Compound  Symmetry  Case  Method  Remark  Result  experimental value
L12 LuPt3  Pm-3m  -  PET-MAD (a learned potential that was trained on r2SCAN), at its own relaxed structure and not DFT's  -  formation energy per atom -1.13 eV per atom  -
1T-NiTe2  P-3m1  -  DFT-PBEsol  -  total magnetic moment per atom 0.00 μB per atom  -
LiH  Fm-3m  -  r2SCAN0  -  Debye characteristic temperature 1209 K  Debye temperature = 953 K (0 to 300 K, calorimetric, 7Li isotope, average over 0-300 K)
Eu2O2(SO4)  C2/c  -  DFT-HSE06  -  cell volume per atom 12.4 Å³/atom  volume = 12.36 Å³/atom (diffraction)
c-BN  -  -  DFT-HSE06  -  optical dielectric constant 4.40  electronic permittivity = 4.5 (zincblende)
ScCo2  Fd-3m  -  DFT-PBE  -  formation energy per atom -0.36 eV per atom  formation enthalpy = -97.5 kJ/mol (give or take 0.022, by direct synthesis calorimetry)
Ni3TeO6  R3  -  r2SCAN+D3  -  unit cell dimension a 5.089 Å; c lattice constant 13.712 Å  a = 5.106, c = 13.762 Å (295 K, X-ray powder diffraction)
chalcopyrite CdSiAs2  -  -  optB88-vdW  -  unit cell dimension a 5.959 Å; c lattice constant 11.055 Å  a = 5.883 Å (chalcopyrite, 298 K)
ZnTe  -  -  DFT-PBEsol  -  longitudinal sound speed cl 3.79 km/s; shear-wave speed 2.05 km/s; Debye characteristic temperature 222 K  longitudinal speed of sound = 3.8 km/s (298 K), Debye temperature = 223 K (zincblende, from elastic constants, low-temperature limit)
B19 TiPd  Pmma  -  DFT-HSE06  -  formation energy per atom -0.59 eV per atom  -
FeB-type YPt  Pnma  -  PET-OMat (a learned potential that was trained on PBE), at its own relaxed structure and not DFT's  -  cell volume per atom 22.3 Å³/atom  -
CsCl-type PdIn  -  -  HSE06+D3  -  cell volume per atom 16.6 Å³/atom  -
Gd4GaSbS9  Aea2  -  RPBE  in its own antiferromagnetic order  total magnetic moment per atom 0.00 μB per atom  -
tetragonal BiOCl  P4/nmm  -  HSEsol  -  cell volume per atom 18.4 Å³/atom  volume = 18.59 Å³/atom (diffraction)
corundum (Al2O3)  -  -  rev-vdW-DF2  -  bulk modulus B0 239 GPa  bulk modulus = 252 GPa (300 K, isothermal, isotropic average from single-crystal moduli)
Tl4CdI6  P4/mnc  -  r2SCAN+D3  -  formation energy per atom -0.74 eV per atom  -
KGaSnSe4  I222  -  PBE0  -  unit cell dimension a 6.478 Å; cell length b 8.469 Å; c lattice constant 8.406 Å  -
Sc2Al  P6_3/mmc  -  rev-vdW-DF2  -  Sc spin moment 0.00 μ_B  -
chalcopyrite ZnSnP2  I-42d  -  r2SCAN+rVV10  the highest of several in any direction  νLO(Γ) 364 cm⁻¹  -
rock-salt KCl  Fm-3m  -  r2SCAN+D3  -  TO phonon wavenumber at the Brillouin zone centre 154 cm⁻¹  zone-centre TO phonon = 142 cm⁻¹ (infrared reflectivity oscillator fit)
GaP  -  structure relaxed at the r²SCAN level  r2SCAN with independent particles and G0W0's gap, where absorption reaches 1 per μm  by direct transitions alone, 0.52 eV above the indirect gap  calculated optical (excitonic) gap 2.93 eV  band gap = 2.26 eV (cubic, 300 K)
wittichenite (BiCu3S3)  -  -  r2SCAN+rVV10  -  highest Γ-point phonon frequency including LO-TO splitting 357 cm⁻¹  -
LaTi2Al20  Fd-3m  -  BEEF-vdW  -  formation energy per atom -0.25 eV per atom  -
FeOCl  Pmmn  -  PBE0  -  bulk modulus B0 22 GPa  bulk modulus = 45 GPa (FeOCl type, 6 K, XRD equation of state)